{"compound": "OsPt5", "space_group": "Cmmm", "method": "PET-OMat-S (machine-learned potential)", "volume per atom [A^3/atom]": 15.4}
{"compound": "La4Ni2Zn2BC", "space_group": "I4/mmm, tetragonal", "method": "DFT-PBEsol", "volume per atom [A^3/atom]": 21.0}
{"compound": "RbK2ReO4", "space_group": "I-4, tetragonal", "system": "under 15 GPa", "method": "SevenNet-0 (machine-learned potential)", "volume per atom [A^3/atom]": 15.5}
{"compound": "Ta4Cr3", "space_group": "I4/mmm, tetragonal", "method": "DFT-r2SCAN", "volume per atom [A^3/atom]": 15.1}
{"compound": "Cd3HgZn3Se7", "space_group": "R3m", "method": "DFT-r2SCAN", "volume per atom [A^3/atom]": 26.2}
{"compound": "NiCu", "space_group": "Amm2, orthorhombic", "method": "r²SCAN+rVV10", "volume per atom [A^3/atom]": 10.8}
{"compound": "SnSiS2Te2", "space_group": "P21, monoclinic", "method": "rVV10", "volume per atom [A^3/atom]": 31.8}
{"compound": "Al2BP3", "space_group": "Imm2, orthorhombic", "system": "(001) biaxial strain, ε = +2.25%", "method": "MACE-MPA-0 (machine-learned potential)", "volume per atom [A^3/atom]": 18.0}
{"compound": "In2O3", "space_group": "Pbcn, orthorhombic", "system": "(010) biaxial strain, ε = +3%", "method": "PBE0-1/3", "volume per atom [A^3/atom]": 12.5, "measured": "unstrained In2O3 (R-3c): volume = 12.61 Å³/atom (diffraction)"}
{"compound": "AlTiSiN", "space_group": "P63mc, hexagonal", "method": "MACE-MPA-0 (machine-learned potential)", "remark": "doubtful: it relaxed to a cell whose proportions differ from the given one's by over 8%", "volume per atom [A^3/atom]": 12.2}
{"compound": "half-Heusler TiPtGe", "space_group": "F-43m", "system": "at 6 GPa", "method": "r²SCAN-L", "volume per atom [A^3/atom]": 17.1}
{"compound": "LaAlBr6", "space_group": "Fm-3m, cubic", "method": "LAK", "volume per atom [A^3/atom]": 40.2}
{"compound": "AlBP2", "space_group": "P-4m2, tetragonal", "method": "DFT-r2SCAN", "volume per atom [A^3/atom]": 15.8}
{"compound": "SnBi2Se2Te2", "space_group": "R3m, rhombohedral", "system": "(0001) biaxial strain, ε = -1.6%", "method": "GFN1-xTB (tight binding)", "volume per atom [A^3/atom]": 26.3}
{"compound": "Cs3NaAuI2Cl", "space_group": "Pm, monoclinic", "method": "DFT-r2SCAN", "volume per atom [A^3/atom]": 48.8}
{"compound": "LuVO4", "space_group": "Cmcm, orthorhombic", "method": "DFT-PBEsol", "volume per atom [A^3/atom]": 14.2, "measured": "LuVO4 (I41/amd): volume = 12.80 Å³/atom (298 K, diffraction)"}